DFT results

Q: What does r²SCAN give for potassium tetrafluoroferrate(III) (space group Cmc21, orthorhombic)?
A: The average volume per atom is 14.8 Å3/atom.
Experiment gives KFeF4 (Pmn21) a volume of 15.11 Å³/atom (diffraction).